First-principles data

[r2SCAN+U] CuTm2BaO5 in Pnma, No. 62: volume per atom = 13.2 Å³/atom [measured: volume 13.28 Å³/atom (diffraction)]
[GW (G₀W₀@r2SCAN)] Be2GeSiP4 in I-4, No. 82: computed direct band gap = 2.14 eV, QP weight at the VBM = 0.78, spectral weight of the quasiparticle peak at the CBM = 0.80, computed E_gap with SO coupling = 1.78 eV, computed direct band gap with SOC = 2.12 eV